Within HSE06@PBE, a neutral Ge interstitial (Ge_i) in Ge3Si3N8 (#174) (28-atom cell) is found to have a calculated widest DOS gap near the Fermi level EF of 3.235 eV and a calculated energy gap between occupied and unoccupied states of 0.480 eV. Within PBE, a sheet of BN (Fmm2) (1 layer) is found to have a calculated minimum vertical band gap of 4.668 eV. Experimentally, BN (hexagonal layered, P63/mmc) has a smallest direct gap of 6.36 eV (film, 300 K, photocurrent excitation spectroscopy). Sn substituting for As in K2AgAs (Cmcm) (25% Sn) was studied in TPSS, where its net spin magnetic moment per cell equals 1 μB and its maximum site-projected spin moment equals 0.341 μB. Si5Ge3 (#215) was studied in MACE-MPA-0 (machine-learned potential), where its bulk elastic modulus equals 77 GPa.